## alpha-nickel(II) sulfide, initially P63mc
GGA-PBEsol results
remark: doubtful: it includes the strain energy of another functional's geometry
energy relative to the P3̄m1 phase: 0.03 meV/atom

## Al₃As₂Sb (No. 119)
r²SCAN results
remark: doubtful
conduction-band effective mass: 0.34 m_0

## Ta₃Nb₂VN₆ (No. 143)
GGA-PBE results
D(E) averaged from about 0.4 eV below to about 0.4 eV above EF: 0.160 states/eV per atom

## cubic strontium titanate, uniaxially strained by -2% along [110]
PW91 results
calculated lowest direct bandgap: 2.011 eV
experimental value: unstrained SrTiO3 (perovskite, Pm-3m): smallest direct gap 3.75 eV (ellipsometry)

## Ba₂LaTaO₆ (No. 123)
MACE-MPA-0 (machine-learned potential) results
volume per atom: 17.1 Å³ per atom

## Hg₂SeTe (No. 156)
SevenNet-0 (machine-learned potential) results
volume per atom: 34.0 Å³ per atom

## A15 trivanadium silicide, under biaxial strain of +1.5% in the (001) plane, other dimensions fixed
GGA-PBEsol results
remark: doubtful: the average over energy may be far from the value at the Fermi level itself, and can even change the other way
D(E) averaged from about 0.2 eV below to about 0.2 eV above EF: 1.480 states/eV per atom

## tetragonal BaTiO3 (P4mm), +3% biaxial strain in the (100) plane
LAK results
mh* (harmonic average over directions): 1.323 m_0
energy difference ΔE with respect to the unstrained lattice: 12.76 meV/atom
mean in-plane normal stress in the tension-positive convention: 5.146 GPa

## Si₂CGe (No. 115)
GGA-PBEsol results
volume per atom: 15.1 Å³ per atom

## Pb₂SnTiO₆ (No. 160)
PBEsol+U results
conduction-band effective mass: 0.37 m_0

## La₂PbSnO₆ (No. 148), +2% (0001) biaxial strain
GGA-PBEsol results
a: 6.276 angstrom
unit cell dimension c: 14.35 angstrom
crystallographic density Dx: 7.124 g/cm³
mean NN distance: 2.203 angstrom
minimum distance from Sn to its nearest neighbors: 2.101 angstrom
longest Sn bond length in the first coordination shell: 2.101 angstrom

## KCr₃O₈ (No. 12), uniaxially strained by +2% along [001]
GGA-PBEsol results
longest Cr bond length in the first coordination shell: 1.922 angstrom
mean lateral strain ε_lat: -0.247 %

## Cd₅S₄Se (No. 119)
GGA-PBEsol results
a: 4.164 angstrom
unit cell dimension c: 29.39 angstrom
crystallographic density Dx: 5.013 g/cm³
mean NN distance: 2.540 angstrom

## InScSe3 (R-3c)
GGA-PBE results
formation enthalpy: -0.99 eV atom⁻¹

## aluminum arsenide
GGA-PBEsol results
remark: without LO-TO splitting
top zone-centre optical mode: 353 cm^-1
experimental value: highest zone-centre phonon 363 cm⁻¹ (zinc blende, Raman)

## germanium selenide, two-dimensional crystal, ε = +4.8% along the shortest lattice translation, zero transverse strain
GGA-PBEsol results
mean NN distance: 2.491 angstrom
out-of-plane distance between the outermost atoms: 2.613 angstrom
minimum distance from Ge to its nearest neighbors: 2.491 angstrom
longest Ge bond length in the first coordination shell: 2.717 angstrom

## Y₃Sc₂Ga₃N₈ (No. 8)
HSEsol results
calculated lowest direct bandgap: 2.466 eV

## FeAu₂Ni (No. 123)
EAM (force field) results
elastic tensor component C44: 65.60 GPa
Poisson's ratio (Hill): 0.377
speed of sound (longitudinal, polycrystalline): 3.642 km/s
transverse elastic wave velocity in the polycrystal: 1.621 km/s
Debye characteristic temperature from elastic data: 225.4 K

## LiAu₂ (No. 164), under biaxial strain of +3.6% in the (0001) plane, other dimensions fixed
GGA-PBEsol results
mean NN distance: 2.740 angstrom
minimum distance from Li to its nearest neighbors: 2.740 angstrom
longest Li bond length in the first coordination shell: 2.926 angstrom

## SnGe₃O₈ (No. 12), -1% (001) biaxial strain
rigid-ion Morse (force field) results
volume per atom: 9.9 Å³ per atom

## CdZnW2O8 (P2), -3% biaxial strain in the (001) plane
GGA-PBEsol results
remark: doubtful
conduction-band effective mass: 2.28 m_0

## Co₂CrVO₆ (No. 5)
PBE+U results
net magnetization: 0.00 Bohr magnetons per atom

## Ti₄Ta₃VC₈ (No. 12), uniaxially strained by -1.2% along [001]
PET-OMAD-S (machine-learned potential) results
volume per atom: 10.1 Å³ per atom

## Al₂SeS (No. 156), under biaxial strain of +4.5% in the (0001) plane, other dimensions fixed
PBE+D3(BJ) results
mh* (harmonic average over directions): 0.563 m_0
energy difference ΔE with respect to the unstrained lattice: 33.87 meV/atom
mean in-plane normal stress in the tension-positive convention: 4.833 GPa